compound	symmetry	system	observed	method	remark	result
ScY<sub>2</sub>AlO<sub>6</sub>	No. 146	-	-	LDA	-	electron effective mass m* 1.71 m_0
V<sub>2</sub>NbTa<sub>2</sub>C<sub>5</sub>	No. 71	-	-	PBEsol	-	electronic DOS in a window of about ±0.2 eV centered on the Fermi energy 0.460 states/eV per atom
A15 Mo<sub>3</sub>Pt	-	-1% isotropic strain within the (111) plane	-	PBE	doubtful: the average over energy may be far from the value at the Fermi level itself, and can even change the other way	electronic DOS in a window of about ±0.2 eV centered on the Fermi energy 1.043 states/eV per atom
V<sub>3</sub>S<sub>4</sub> (trivanadium tetrasulfide)	No. 176	-0.8% uniaxial strain parallel to [11-20]	unstrained V3S4 (P63/m): a = 9.099, c = 3.297 Å (100 K, diffraction)	r2SCAN	-	c-axis lattice parameter 3.249 Å; ρ 4.051 g/cc; mean nearest-neighbour distance 2.332 Å; shortest S–X distance (X in the first shell) 2.314 Å; longest S bond length in the first coordination shell 2.529 Å; mean transverse normal strain 0.203 %
NiAgCu4Al2	R3m	-1.6% uniaxial strain along [11-20]	-	PET-OMat-S (machine-learned potential)	-	elastic strain energy 0.306 meV atom⁻¹; uniaxial stress σ (positive in tension) -0.297 GPa
In<sub>3</sub>GaTeSe<sub>3</sub>	No. 156	-2.4% isotropic strain within the (0001) plane	-	HSE06	-	computed bandgap energy 0.81 eV
Cr (elemental chromium)	No. 229	-	-	LDA	-	electronic DOS in a window of about ±0.2 eV centered on the Fermi energy 0.689 states/eV per atom; mean Fermi speed 5.584 10⁵ m/s; direction-averaged Drude plasma frequency 7.704 eV; mean ρ<sub>0</sub> × λ over crystal directions 5.378 10⁻¹⁶ Ω m²
Ir<sub>2</sub>PtPdSi<sub>4</sub>	No. 6	+1.6% isotropic strain within the (001) plane	-	LAK	-	electronic DOS in a window of about ±0.2 eV centered on the Fermi energy 0.153 states/eV per atom; elastic strain energy 7.268 meV atom⁻¹; mean in-plane normal stress in the tension-positive convention 4.820 GPa